Calculated properties

| compound | space group | expt. | theory | result |
|---|---|---|---|---|
| AgScS2 | I-42d | - | HSE06 | calculated lowest direct bandgap 3.19 eV; calculated band gap in the presence of spin-orbit coupling 2.77 eV |
| AlGaLi₂S₅Zn | C2 | - | HSE06 | calculated lowest direct bandgap 4.15 eV |
| CaCs₂GeO₄ | I4̄ | - | HSE06 | calculated lowest direct bandgap 5.10 eV |
| BiMg2O2(AsO4) | Pnma | - | HSE06 | calculated lowest direct bandgap 4.83 eV; calculated band gap in the presence of spin-orbit coupling 4.44 eV |
| Ca₂Mn₂O₅ | Pbam | - | r2SCAN+U | calculated lowest direct bandgap 2.21 eV |
| O₃SbY | R3̄ | - | HSE06 | calculated lowest direct bandgap 4.78 eV |
| Ba6Ti3Te2O18 | Imm2 | - | HSE06 | calculated lowest direct bandgap 4.44 eV |
| CsCuLu₂Se₃Te | Cmc2₁ | - | HSE06 | calculated lowest direct bandgap 1.70 eV; calculated band gap in the presence of spin-orbit coupling 1.37 eV |
| Cd₂Cs₂O₃ | C2/m | - | r2SCAN | calculated lowest direct bandgap 1.41 eV |
| Li4SiO4 | Cmcm | - | HSE06 | calculated lowest direct bandgap 7.35 eV |
| As₃O₆Sb | P2₁2₁2₁ | - | HSE06 | calculated lowest direct bandgap 3.59 eV |
| stibioclaudetite (AsO₃Sb) | P2₁/c | - | HSE06+D3 | calculated lowest direct bandgap 4.56 eV; calculated band gap in the presence of spin-orbit coupling 4.43 eV; D_calc 5.24 g/cm^3; energy relative to competing phases -13 meV atom⁻¹ |
| MgTe (magnesium telluride) | P3m1 | MgTe (F-43m): band gap = 3.6 eV; MgTe (phase not stated): band gap = 3.5 eV (approximate value) | HSE06 | calculated lowest direct bandgap 3.12 eV; calculated band gap in the presence of spin-orbit coupling 2.90 eV |
| double perovskite IrO₆Sr₂Zn | P2₁/c | - | HSE06 | calculated lowest direct bandgap 1.77 eV |
| Nb₂O₇SiSr₂ | Pmc2₁ | - | HSE06 | calculated lowest direct bandgap 1.82 eV |
| ordered Hg₀.₂₅Cd₀.₇₅Se₂ | R3̄ | - | r2SCAN+rVV10 | calculated lowest direct bandgap 0.87 eV |
| Lu₂Si₂O₇ (lutetium pyrosilicate) | P2₁/c | Lu2Si2O7 (C2/m): optical gap = 7.15 eV (10 K, exciton peak in synchrotron VUV luminescence excitation) | HSE06 | calculated lowest direct bandgap 6.71 eV; calculated band gap in the presence of spin-orbit coupling 6.69 eV |
| orthorhombic perovskite cesium lead chloride | - | - | HSE06 | calculated lowest direct bandgap 3.13 eV |
| Hf2N2Te | C2/c | - | HSE06 | calculated lowest direct bandgap 2.13 eV; calculated band gap in the presence of spin-orbit coupling 1.95 eV |
| K2ZnSi | Cmcm | - | HSE06 | calculated lowest direct bandgap 1.06 eV |
| CsLuTe₂ | P6₃/mmc | - | HSE06 | calculated lowest direct bandgap 2.68 eV; calculated band gap in the presence of spin-orbit coupling 1.64 eV |
| AlGeN₃Sr | Cc | - | HSE06 | calculated lowest direct bandgap 4.28 eV; calculated band gap in the presence of spin-orbit coupling 4.27 eV; D_calc 4.84 g/cm^3; energy relative to competing phases -5 meV atom⁻¹ |
| Cs₃Ge₄LiO₁₀ | P4̄2₁m | - | HSE06 | calculated lowest direct bandgap 4.66 eV; calculated band gap in the presence of spin-orbit coupling 4.63 eV; D_calc 3.93 g/cm^3; energy relative to competing phases 15 meV atom⁻¹ |
| Al₄B₄O₁₄PbSr | R3̄ | - | HSE06 | calculated lowest direct bandgap 6.10 eV |